Computed values

1. Au2AlBSe4 [I-4]: r²SCAN+D4 energy of formation -0.25 eV per atom
2. Ir4NiSi2 [R-3m]: r2SCAN meta-GGA lattice constant a 4.054 Å, lattice constant c 19.97 Å, density 15.49 g/cm³, mean distance to the nearest neighbour 2.442 Å, shortest distance from Ni to its first shell of neighbours 2.481 Å, longest distance from Ni to its first shell of neighbours 2.497 Å
3. trigonal Cs2CoS2F [P-3m1, trigonal], uniaxial strain ε = +1.5% along [0001]: DFT (PBEsol) lowest optical phonon at the zone centre (negative if imaginary) 47.47 cm⁻¹
4. trigonal Zn3S2Te [P3m1, trigonal], (0001)-plane biaxial strain: -0.5%: r2SCAN meta-GGA energy relative to the unstrained cell 0.554 meV/atom, mean in-plane stress, positive in tension -0.696 GPa
5. cubic intermetallic HfPdAgCd [F-43m, cubic]: HSE06 hybrid DFT density of states within about 0.2 eV of the Fermi level 0.546 states/eV per atom, mean Fermi velocity 5.434 10⁵ m/s, shear modulus (Hill average) 35.76 GPa, Young's modulus (Hill average) 98.17 GPa, elastic constant C11 147.9 GPa, elastic constant C12 118.6 GPa
6. Ba3SrTa2O9 [P-3m1], +1% biaxial strain in the (0001) plane: r2SCAN meta-GGA lattice constant a 6.021 Å, lattice constant c 7.480 Å, density 7.109 g/cm³, mean distance to the nearest neighbour 2.188 Å, shortest distance from Ba to its first shell of neighbours 2.935 Å, longest distance from Ba to its first shell of neighbours 3.015 Å [experiment: unstrained Ba3SrTa2O9 (P-3m1): a = 5.95, c = 7.47 Å (powder)]
7. ZrSSe [P3m1]: MS1 calculated band gap 0.94 eV [experiment: ZrSSe (alloy, P-3m1): band gap = 1.32 eV (optical absorption)]
8. In3Ga4P6As [R3m], +1.5% biaxial strain in the (0001) plane: HSE06 hybrid DFT calculated smallest direct gap 1.383 eV, energy relative to the unstrained cell 5.217 meV/atom, mean in-plane stress, positive in tension 2.366 GPa
9. orthorhombic Sc4As3Te [Cmmm, orthorhombic]: PET-MAD-S 1.6 (machine-learned potential) shear modulus (Hill average) 55.21 GPa, Young's modulus (Hill average) 134.4 GPa, highest zone-centre vibration of the computed cell 275.5 cm⁻¹, Poisson's ratio (Hill average) 0.217, longitudinal speed of sound in a polycrystal 5.481 km/s, transverse speed of sound in a polycrystal 3.293 km/s
10. rhombohedral MgYScHfO6 [R3, rhombohedral]: r²SCAN+rVV10 (remark: doubtful) hole mass (harmonic mean over directions) 2.409 m_e
11. MgNiSi [P4/nmm]: AM05 density of states within about 0.2 eV of the Fermi level 0.510 states/eV per atom
12. tetragonal Li2AlBS4 [I-4, tetragonal]: AFQMC cohesive energy 4.337 eV/atom
13. δ′-NbN [P63/mmc]: DFT-LDA (remark: without LO-TO splitting) top optical phonon 679 cm⁻¹
14. MgAu2SiTe4 [I-42m]: OFR2 volume 29.9 Å³ per atom
15. trigonal Be3Zn3S5Se [P3m1, trigonal], (0001)-plane biaxial strain: +2%: DFT (PBEsol) energy relative to the unstrained cell 6.991 meV/atom, mean in-plane stress, positive in tension 3.175 GPa
16. CdGeO3 [R-3c]: DFT (PBEsol) calculated band gap 1.08 eV
17. rhombohedral HInSe2 [R3m, rhombohedral]: MACE-MPA-0 (machine-learned potential) volume 25.2 Å³ per atom
18. orthorhombic scandium zirconium nitride ScZr3N4 [Cmmm, orthorhombic]: PET-OMat-S (machine-learned potential) lowest optical phonon at the zone centre (negative if imaginary) 156.1 cm⁻¹
19. tetragonal intermetallic Hf3Zn [P4/mmm, tetragonal]: DFT (PBEsol) resistivity times mean free path, ρλ (mean over directions) 10.26 10⁻¹⁶ Ω m², resistivity times mean free path, ρλ (in the basal plane) 8.341 10⁻¹⁶ Ω m², resistivity times mean free path, ρλ (along c) 19.04 10⁻¹⁶ Ω m², Poisson's ratio (Hill average) 0.303, longitudinal speed of sound in a polycrystal 3.817 km/s, transverse speed of sound in a polycrystal 2.030 km/s
20. monoclinic intermetallic NbNi3Al4 [Pm, monoclinic]: r2SCAN meta-GGA energy of formation -0.43 eV per atom
21. tetragonal intermetallic ScPtPd2 [P4/mmm, tetragonal]: HSE06 hybrid DFT lowest optical phonon at the zone centre (negative if imaginary) 123.7 cm⁻¹
22. tetragonal intermetallic TaPtCoAl [P4mm, tetragonal]: DFT-LDA volume 13.4 Å³ per atom
23. beta-Ga2O3 [C2/m], -3% biaxial strain in the (001) plane: r2SCAN meta-GGA (remark: without LO-TO splitting) top optical phonon 775 cm⁻¹ [experiment: unstrained Ga2O3 (β, C2/m): highest zone-centre phonon = 763 cm⁻¹ (298 K, Ag(10), highest Raman-active mode)]
24. tetragonal intermetallic IrRhCu2 [P4mm, tetragonal]: vdW-DF3-opt1 calculated band gap 0.00 eV
25. BaAu4ZnIn [I-4m2]: SevenNet-l3i5 (machine-learned potential) lowest optical phonon at the zone centre (negative if imaginary) -36.19 cm⁻¹
26. Na3TeF [Pm-3m], at 4 GPa: CHGNet 0.3.0 (machine-learned potential) volume 18.6 Å³ per atom
27. cubic titanium chromium nitride Ti3CrN4 [Pm-3m, cubic]: r2SCAN meta-GGA density of states within about 0.4 eV of the Fermi level 0.389 states/eV per atom, spin polarisation near the Fermi level -3.27 %, highest zone-centre vibration of the computed cell 573.8 cm⁻¹
28. trigonal NbTi3Sb2P2 [P3m1, trigonal], uniaxial strain ε = -1.5% along [0001]: r2SCAN meta-GGA lowest optical phonon at the zone centre (negative if imaginary) 99.58 cm⁻¹
29. orthorhombic intermetallic Zr4AgAu3Zn4 [Imm2, orthorhombic]: r2SCAN meta-GGA energy of formation -0.43 eV per atom
30. ZrMoTi2Si4 [Pm]: DFT (PBEsol) calculated band gap 0.00 eV
31. rhombohedral Sc2SbS [R-3m, rhombohedral]: DFT (PBEsol) resistivity at 300 K 36.7 μΩ cm
32. tetragonal cesium magnesium arsenide CsMg4As3 [P4/mmm, tetragonal]: DFT (PBEsol) (remark: doubtful) static permittivity 14.1